cubic dicalcium stannide (space group Fm-3m) (+2% uniaxial strain parallel to [001]) was studied in TM, where its volume equals 35.5 Å³/atom.
SrCd3O4 (space group Pm-3m) was studied in PET-MAD-S 1.6 (machine-learned potential), where its volume equals 14.0 Å³/atom.
Ba2SrIn2As3P (space group Cm) was studied in PET-MAD-S 1.6 (machine-learned potential), where its volume equals 29.8 Å³/atom.
Zr2Sn (space group P6_3/mmc) was studied in MS0, where its volume equals 21.8 Å³/atom.
Within PBEsol, HfNi2Si2 (space group I4/mmm) (pressure: 5 GPa) is found to have a volume of 12.9 Å³/atom.
Al6P3AsSb2 (space group P3m1) (+0.5% uniaxial strain parallel to [0001]) was studied in mBEEF, where its volume equals 23.7 Å³/atom.
Hf2VMo2 (space group R-3m) was studied in r2SCAN, where its volume equals 17.4 Å³/atom.
Within PET-OMAD-S (machine-learned potential), IrSb (space group P63/mmc) is found to have a volume of 19.3 Å³/atom.
SrCa3Se8 (space group P2) was studied in PET-OMat-S (machine-learned potential), where its volume equals 27.4 Å³/atom.
GeSiO3 (space group R-3) was studied in HSE06, where its volume equals 13.5 Å³/atom.
chalcopyrite copper gallium diselenide (space group I-42d) (+0.75% (110) biaxial strain) was studied in PBEsol, where its volume equals 21.7 Å³/atom. Measurements on unstrained CuGaSe2 (I-42d) find a volume of 21.76 Å³/atom (293 K, diffraction).
Within Stillinger-Weber (force field), ordered CdS0.5Te0.5 (space group P-4m2) (+2.4% uniaxial strain parallel to [100]) is found to have a volume of 29.4 Å³/atom.
Within LDA, CsRbCaCl4 (space group I4mm) (-1.2% (001) biaxial strain) is found to have a volume of 30.6 Å³/atom.
Within EAM (force field), NiAg2 (space group I4/mmm) is found to have a volume of 15.5 Å³/atom.
Within LDA, Na2CuAs (space group Cmcm) (+2% uniaxial strain parallel to [001]) is found to have a volume of 19.6 Å³/atom.
Within HSE06+D3(BJ), C4N6 (space group Cmce) is found to have a volume of 14.3 Å³/atom. Experimentally, it has a volume of 14.21 Å³/atom (150 K, diffraction).
WPd2 (space group Immm) (+2% biaxial strain in the (001) plane) was studied in HSEsol, where its volume equals 14.8 Å³/atom.
HfPd5 (space group Cmmm) was studied in AM05, where its volume equals 15.1 Å³/atom.
TeSe2 (space group C2/m) was studied in rev-vdW-DF2 (remark: doubtful: it relaxed to a cell whose proportions differ from the given one's by over 8%), where its volume equals 27.8 Å³/atom.
HAlO2 (space group Cmc2_1) was studied in rVV10, where its volume equals 8.3 Å³/atom. As measured, HAlO2 (Cmc21) has a volume of 8.16 Å³/atom (diffraction).
IrBiS (space group P2_13) was studied in PET-OMAD-S (machine-learned potential), where its volume equals 19.2 Å³/atom.
SnGe (space group Pmna) was studied in r2SCAN, where its volume equals 28.7 Å³/atom.
Within PBEsol, WRu2Zn (space group Fm-3m) (pressure: 7.5 GPa) is found to have a volume of 13.5 Å³/atom.
CaPb2SnTe4 (space group P2/m) was studied in optPBE-vdW, where its volume equals 34.7 Å³/atom.
SnSi3 (space group Pmmn) (-2.25% biaxial strain in the (010) plane) was studied in PBEsol, where its volume equals 22.6 Å³/atom.
Cs2RbAlF6 (space group Fm-3m) was studied in r2SCAN, where its volume equals 18.4 Å³/atom.
silica (space group C222_1) (+4.5% uniaxial strain parallel to [001]) was studied in non-SCC DFTB (tight binding) (remark: doubtful: the cell's symmetry or starting geometry may have kept it from a lower structure), where its volume equals 14.6 Å³/atom. In the lab, unstrained SiO2 (C2221) shows a volume of 15.08 Å³/atom (diffraction).
Within LDA, beta-strontium cyanamide is found to have a volume of 16.2 Å³/atom. In the lab, it shows a volume of 17.12 Å³/atom (293 K, diffraction).
HgZn5S3Se3 (space group P3m1) was studied in PBEsol, where its volume equals 21.7 Å³/atom.
Within LDA, GaAl3N3As (space group Cm) is found to have a volume of 13.0 Å³/atom.
SrCuYS3 (space group Cmcm) was studied in HSE06, where its volume equals 21.8 Å³/atom.
Within r2SCAN, BeZnGeSiAs4 (space group I-4) is found to have a volume of 20.7 Å³/atom.